[GGA-PBE] Mg3ZnO4 (R-3m): lattice parameter a = 3.019 Å, c-axis lattice parameter = 59.20 Å
[GGA-PBE] titania(B) (C2/m), (110) surface plane, 10.7 Å film: mean nearest-neighbour (NN) spacing = 1.831 Å, film thickness measured between the outermost atomic centers = 9.843 Å, shortest interatomic contact = 1.760 Å
[DFT-LDA] Ca2CuO2Cl2 (I4/mmm), (100) surface, 3.8 Å film: density of states within about 0.2 eV of the Fermi energy = 0.200 states/eV per atom
[r2SCAN meta-GGA] K2PdCl4 (potassium tetrachloropalladate) (P4/mmm), point defect Na_K, 1 in 8: lattice parameter a = 7.041 Å, c-axis lattice parameter = 4.035 Å, avg. dopant–NN distance (8 neighbors) = 3.098 Å, relative variation of the volume per atom = -2.218 %
[EAM (force field)] Fe2PtNi (P4/mmm): VRH shear modulus G = 41.85 GPa, Hill Young's modulus EH = 116.2 GPa, c11 = 184.0 GPa, c12 = 168.6 GPa, c13 = 161.1 GPa, c33 = 212.9 GPa
[GGA-PBEsol] ZrGaH3 (C2/c), F substituting for H (next to 2 Ga, 2 H and 1 Zr), 1 in 18: lattice parameter a = 3.498 Å, c-axis lattice parameter = 5.607 Å, avg. dopant–NN distance (5 neighbors) = 2.187 Å, relative variation of the volume per atom = 3.153 %
[GGA-PBE] NaCl-type holmium mononitride (remark: not the ground state): net magnetization = 2.00 μB/atom [observed: saturation moment per atom 4.6 μB (0 K)]
[BLYP] PbCdSSe (R3m): theoretical energy band gap = 1.32 eV
[non-SCC DFTB+LJ (tight binding)] 3R-MoS2 (R3m), sheet, 2 layers: electron effective mass = 0.60 m₀
[DFT-LDA] BiI (P-1), Te substituting for I (site 4 of 4), 1 in 16 (remark: doubtful): total magnetic moment per cell = 0.381 μ_B, largest local magnetic moment (spin contribution) = 0.103 μ_B
[GLLB-SC] Sn2Ge2SSe3 (Pm), 2D sheet, 2 layers: electron effective mass = 0.27 m₀
[PBE0@PBE] HfSiO4 (hafnium orthosilicate) (F-43m): theoretical smallest direct gap = 7.163 eV
[SevenNet-0 (machine-learned potential)] ScAlO3 (C2/m): average volume per atom = 11.6 Å³ per atom [observed: ScAlO3 (Pnma): volume 9.30 Å³/atom (293 K, diffraction)]
[PET-OMAD-S (machine-learned potential)] SnGeSi (Pm), point defect Sn_Si[0] (next to 2 Ge, 1 Si and 1 Sn), 24-atom cell, from the pure elements: E_form = 0.08 eV
[GGA-PBEsol] Sn2CGe (R3m), point defect V_Ge[0], 28-atom cell, from the pure elements: E_form = -0.62 eV
[PBE+D4] Al2GaNP2(11-20) slab (P3m1), 3.6 Å film: E_vac − E_VBM = 5.64 eV